Q: What does PBE+D3(BJ) give for Hf3Zr2Se10 [P-3m1] (+1% biaxial strain in the (0001) plane, other dimensions held)?
A: The theoretical smallest direct gap is 0.941 eV.

Q: What does PBE give for AgInSeTe [I2_12_12_1, No. 24] (under biaxial strain of -0.8% in the (001) plane)?
A: The a is 6.300 angstrom, the lattice constant b is 6.377 angstrom, the unit-cell edge length c is 12.65 angstrom, the theoretical density is 5.609 g/cm^3, the average distance from each atom to its closest neighbor is 2.706 angstrom and the shortest Te–neighbor distance in the first coordination shell is 2.791 angstrom.

Task: estimate the PBE+D3(BJ) result for MoAsI [Pnma, No. 62] (at a pressure of 6 GPa).
Answer: near-Fermi-level density of states (DOS, window half-width ≈ 0.4 eV) 0.527 states/eV per atom

Task: estimate the revPBE result for InTe (indium monotelluride) [P6_3/mmc, No. 194].
Answer: theoretical bandgap 0.00 eV
As measured, InTe (I4/mcm) has a band gap of 0.22 eV (polycrystal, optical absorption).

Task: estimate the PET-MAD-S 1.6 (machine-learned potential) result for Mg2La [Immm, No. 71].
Answer: E − E(Cmcm) -67.79 meV per atom

Task: estimate the PBE result for CoZnO2 [P3m1, No. 156] (33% unlike-species pairs, P3m1 ordering) (remark: doubtful).
Answer: near-Fermi-level density of states (DOS, window half-width ≈ 0.4 eV) 0.433 states/eV per atom and spin polarization P close to the Fermi level -75.53 %

Task: estimate the MACE-MPA-0 (machine-learned potential) result for NbMnIrNi [Pmm2] (+0.5% uniaxial strain along [100]).
Answer: atomic volume 14.3 A^3/atom

Q: What does r2SCAN give for KNaSe [P4/nmm]?
A: The lowest q = 0 optical phonon frequency ν_opt (minus sign if imaginary) is 86.62 cm^-1.

Task: estimate the PBE+D3(BJ) result for TaMoS2Se2 [P-6m2] (+1.5% uniaxial strain along [1-100]).
Answer: strain averaged over the two transverse directions -0.267 %

Q: What does PET-MAD-S 1.6 (machine-learned potential) give for Al3PAs2 [P3m1] (remark: without LO-TO splitting)?
A: The highest Γ-point phonon frequency is 430 cm^-1.

Task: estimate the PBE result for Mo6MnSe8 [R-3, No. 148].
Answer: net spin moment 0.30 μB per atom

Q: What does PBEsol give for TaNbRu5Pt [Pmm2, No. 25] (under biaxial strain of -3% in the (001) plane)?
A: The atomic volume is 14.1 A^3/atom.

Q: What does LDA give for MgCdHg3ZnTe6 [P1] (+3.6% uniaxial strain along [010])?
A: The E_strain is 5.588 meV per atom and the uniaxial normal stress (compression negative) is 1.595 GPa.

Task: estimate the WC result for face-centered cubic ruthenium.
Answer: atomic volume 13.5 A^3/atom
Experimentally, Ru (P63/mmc) has a volume of 13.57 Å³/atom (diffraction).

Q: What does PBEsol give for NaMnVF6 [P4_2nm, No. 102] (under biaxial strain of +1% in the (001) plane)?
A: The net spin moment is 0.78 μB per atom.

Q: What does r2SCAN give for La2Zr2O7 [Fd-3m] (+4.5% uniaxial strain along [001])?
A: The theoretical density is 5.898 g/cm^3, the average distance from each atom to its closest neighbor is 2.179 angstrom, the shortest O–neighbor distance in the first coordination shell is 2.098 angstrom, the longest O–neighbour distance in the first coordination sphere is 2.358 angstrom and the strain averaged over the two transverse directions is -1.212 %.
When unstrained La2Zr2O7 (pyrochlore, Fd-3m) is measured, the density is 6.05 g/cm³ (ceramic, theoretical X-ray density, XRD lattice constant).